First-principles data

PET-MAD-S 1.6 (machine-learned potential) predicts that HfO5W [I4mm] (remark: without LO-TO splitting) has a highest zone-center phonon of 1035 cm⁻¹.
PBE+U predicts that AuCoF7Sn [Cmcm] has a formation energy of -2.12 eV per atom.
AM05 gives Ag3Sn [I4/mmm] (remark: doubtful) a density of states within about 0.2 eV of the Fermi level of 0.244 states/eV per atom and a mean Fermi velocity of 9.811 10⁵ m/s.
DFT-PBEsol predicts that WN [P63/mmc] (-3% biaxial strain in the (0001) plane) has a density of states within about 0.2 eV of the Fermi level of 0.326 states/eV per atom, an energy relative to the unstrained cell of 50.20 meV/atom and a mean in-plane stress, positive in tension of -28.37 GPa.
optB88-vdW gives AlCl2Pb2Pd3 [Imm2] a formation energy of -0.38 eV per atom.
DFT-PBEsol gives Ge3N8Sn3 [Pm] (under biaxial strain of -2% in the (001) plane) (remark: doubtful) a hole mass (harmonic mean over directions) of 2.039 m_e.
TPSS gives Cu7Ni [Cmmm] (remark: doubtful: it includes the strain energy of another functional's geometry) a formation energy of 0.01 eV per atom.
DFT (LDA) gives LiAu2CuSe2 [P-6m2] (remark: doubtful) a density of states within about 0.2 eV of the Fermi level of 0.153 states/eV per atom.
PET-OMat-S (machine-learned potential) predicts that MoSi4W [P2] (under biaxial strain of +1.5% in the (100) plane) has a volume of 13.9 Å³ per atom.
Stillinger-Weber (force field) gives SeTeZn2 [P3m1] a shear modulus (Hill average) of 32.67 GPa, a Young's modulus (Hill average) of 85.99 GPa, an elastic constant C11 of 131.9 GPa, an elastic constant C12 of 63.08 GPa, an elastic constant C13 of 49.08 GPa and an elastic constant C33 of 118.6 GPa.
DFT-PBEsol predicts that alpha-AlC2Ti3 (under biaxial strain of +0.5% in the (0001) plane) has a density of states within about 0.4 eV of the Fermi level of 0.320 states/eV per atom, an energy relative to the unstrained cell of 0.780 meV/atom and a mean in-plane stress, positive in tension of 2.046 GPa.
DFT-HSE06 gives Sn2GeSiO8 [Cmmm] (+1.5% biaxial strain in the (001) plane) a calculated band gap of 2.67 eV.
MACE-MPA-0 (machine-learned potential) gives CaCuSe2 [P4/mmm] a volume of 23.4 Å³ per atom.
DFT-PBE predicts that Al2As2Mg [R-3m] has a lattice constant a of 3.906 Å, a lattice constant c of 24.89 Å, a density of 3.457 g/cm³ and a mean distance to the nearest neighbour of 2.583 Å.
GFN1-xTB (tight binding) gives MoSSe [P-6m2] (+4.5% shear strain between [1-100] and [0001]) (remark: doubtful: it relaxed to a cell whose proportions differ from the given one's by over 8%) an energy relative to the unstrained cell of 0.682 meV/atom and a shear stress of 0.224 GPa.
r2SCAN+D4 gives AlGaMgSe4 [I-4] (at a pressure of 4 GPa) a hole mass (harmonic mean over directions) of 1.392 m_e.
SevenNet-l3i5 (machine-learned potential) gives SrPbTi2O6 [Pmm2] (remark: without LO-TO splitting) a highest zone-center phonon of 743 cm⁻¹.
Experiment gives unstrained Bi2Te3 (R-3m) a volume of 33.95 Å³/atom (diffraction). r2SCAN+rVV10 predicts that Bi2Te3 [R-3m] (under biaxial strain of +2% in the (0001) plane) has a volume of 35.7 Å³ per atom.
RPBE predicts that AgLi2Sn [Fm-3m] has a bulk modulus of 38 GPa.
DFT-PBE predicts that orthorhombic GePt (+2.4% shear, axes [001] and [100]) has a density of states within about 0.2 eV of the Fermi level of 0.255 states/eV per atom, an energy relative to the unstrained cell of 2.312 meV/atom and a shear stress of 1.828 GPa.
DFT-PBE predicts that MnFe2Ni3 [P2/m] (+3% biaxial strain in the (001) plane) has a magnetic moment of 1.79 μB per atom.
LAK gives Br4CrFe [Cm] a density of states within about 0.2 eV of the Fermi level of 0.554 states/eV per atom, a spin polarisation near the Fermi level of -57.60 % and a largest spin moment on one atom of 3.765 μB.
DFT-PBEsol predicts that Ga6NbW2 [C222] (at the lattice parameters of NbW2Al6) has a mean distance to the nearest neighbour of 2.641 Å and a mean distance from the Ga site to its 10 nearest neighbours of 2.759 Å.
DFT (LDA) gives AsGaIn2Sb2 [P3m1] a formation energy of -0.13 eV per atom.
DFT-PBEsol gives Cu5Mn [P2/m] (uniaxial [001] strain of +2.25%) a density of states within about 0.2 eV of the Fermi level of 0.462 states/eV per atom, a spin polarisation near the Fermi level of -31.75 % and a largest spin moment on one atom of 3.339 μB.
DFT (LDA) gives γ-Ge3N4 a volume of 9.6 Å³ per atom.
PET-OMat-S (machine-learned potential) gives NbO4V [P-4m2] (remark: without LO-TO splitting) a highest zone-center phonon of 652 cm⁻¹.
DFT-r2SCAN predicts that BaHfO6SnSr [F-43m] has a formation energy of -3.06 eV per atom.
DFT-PBEsol predicts that C3NbTaTi [P-3m1] (at a pressure of 4 GPa) has a calculated band gap of 0.00 eV.
DFT (LDA) predicts that N4Si2Zr [Pm] (uniaxial [010] strain of -3.6%) (remark: doubtful) has a hole mass (harmonic mean over directions) of 1.294 m_e.
SevenNet-0 (machine-learned potential) gives Mg2SnGeO6 [R3] a formation energy of -2.13 eV per atom.
DFT-PBEsol predicts that EuSiZn [Immm] has a magnetic moment of 2.32 μB per atom.